Calculated properties

Crystal & Space group & System & Theory & Remark & Result & experimental value \\
\hline
SmH$_{2}$ & #225 & - & PBEsol & - & formation energy -0.64 eV/atom & formation enthalpy -223.8 kJ/mol \\
Zr$_{4}$TiIn$_{3}$ & #139 & - & LDA & - & density of states within about 0.2 eV of the Fermi level 0.982 states/eV per atom & - \\
D019 Ti$_{3}$Sn & - & Au$_{\mathrm{Sn}}$, sublattice concentration 1/6 & r2SCAN & - & lattice constant a 5.854 Å; lattice constant c 4.757 Å; mean distance from the doped site to its 12 nearest neighbours 2.908 Å; change in volume per atom -1.015 % & - \\
Cd$_{2}$HgSe$_{2}$Te & #156 & Sb$_{\mathrm{Te}}$, sublattice concentration 1/4 & PBEsol & doubtful: the moment doesn't fit the electron count, so bands are partly filled on this k-mesh & net spin moment of the cell 0.666 μB; largest spin moment on one atom 0.129 μB & - \\
ScRuAl5 & P4/mmm & Pt substituting for Ru, 1 in 4 & vdW-DF3-opt2 & - & density of states within about 0.4 eV of the Fermi level 0.340 states/eV per atom & - \\
Ge$_{5}$Si & #155 & Sn$_{\mathrm{Si}}$, sublattice concentration 1/8 & PET-MAD-S 1.6 (machine-learned potential) & - & substitution energy 0.32 eV & - \\
Hf6VSb2 & P-62m & - & WC & doubtful: it includes the strain energy of another functional's geometry & formation energy -0.33 eV/atom & - \\
NbMo$_{5}$CN$_{5}$ & #6 & - & r2SCAN & - & density of states within about 0.4 eV of the Fermi level 0.430 states/eV per atom & - \\
Mo2GaC MAX phase & P63/mmc & Sn substituting for Ga, 1 in 8 & r2SCAN+D3(BJ) & - & density of states within about 0.4 eV of the Fermi level 0.559 states/eV per atom & - \\
La$_{3}$ZnO$_{6}$ & #36 & Ga$_{\mathrm{Zn}}$, sublattice concentration 1/4 & HSE06 & - & substitution energy -3.93 eV & - \\
ZnC2O4 & P21/c & Ag substituting for Zn, 1 in 4 & HSE06+D3(BJ) & - & theoretical widest gap near the Fermi level 2.442 eV; theoretical gap between filled and empty levels 1.786 eV; net spin moment of the cell 1 μB; largest spin moment on one atom 0.563 μB & - \\
BaSr$_{2}$CrF$_{8}$ & #2 & (110) surface, 7.1 Å thick film & r2SCAN & - & largest spin moment on one atom 3.260 μB & - \\
Pd$_{3}$In & #221 & Lu$_{\mathrm{In}}$, sublattice concentration 1/8 & r2SCAN & - & density of states within about 0.4 eV of the Fermi level 0.676 states/eV per atom & - \\
Co2Pt2Ni3 & R-3m & (11-20) surface, 3.9 Å film & r2SCAN & - & mean distance to the nearest neighbour 2.408 Å; distance between the film's outermost nuclei 2.740 Å; shortest distance between two atoms 2.239 Å & - \\
CdZn$_{3}$S$_{4}$ & #160 & neutral Vac$_{\mathrm{S}}$ (site 1 of 4), 32 atoms per supercell, pure elements as reference & HSE06 & doubtful: it includes the strain energy of another functional's geometry & formation energy 3.86 eV & - \\
YSc$_{4}$AlN$_{6}$ & #12 & Hf$_{\mathrm{Sc}}$ (site 1 of 2), sublattice concentration 1/16 & r2SCAN+rVV10 & - & theoretical widest gap near the Fermi level 0.601 eV; theoretical gap between filled and empty levels 0.000 eV & - \\
LaZr$_{2}$NiN$_{4}$ & #63 & - & PBEsol+DMFT & - & largest lasting moment of a d shell in the paramagnet 0.254 μB; largest instantaneous moment of a d shell 1.065 μB & - \\
La$_{2}$AsTe & #160 & P$_{\mathrm{Te}}$, sublattice concentration 1/13 & r2SCAN & - & lattice constant a 4.374 Å; lattice constant c 23.17 Å; mean distance from the doped site to its 6 nearest neighbours 3.170 Å; change in volume per atom -0.701 % & - \\
Pb2SnS3 & - & (100) film, about 8 Å thick ({110} on the underlying cubic axes) & vdW-DF3-opt1 & - & theoretical band gap 1.09 eV & - \\
Hg$_{2}$NiTeO$_{6}$ & #148 & Al$_{\mathrm{Hg}}$, sublattice concentration 1/8 & r2SCAN+rVV10 & not the ground state; doubtful: the moment doesn't fit the electron count, so bands are partly filled on this k-mesh & theoretical widest gap near the Fermi level 0.512 eV; theoretical gap between filled and empty levels 0.000 eV & - \\
InGa$_{6}$AlSb$_{8}$ & #1 & neutral In$_{\mathrm{Ga}}$ (site 6 of 6), calculated in a cell of 32 atoms & HSE06 & - & theoretical widest gap near the Fermi level 0.772 eV; theoretical gap between filled and empty levels 0.772 eV & - \\
La$_{4}$GeP$_{2}$Se & #2 & - & optPBE-vdW & - & density of states within about 0.4 eV of the Fermi level 0.355 states/eV per atom & - \\
AgIn4 & I4/m & - & optB86b-vdW & doubtful: it includes the strain energy of another functional's geometry & formation energy 0.04 eV/atom & - \\
Ti3O4 & I4/mmm & F substituting for O (4-fold site), 1 in 20 & r2SCAN & - & density of states within about 0.4 eV of the Fermi level 0.384 states/eV per atom & - \\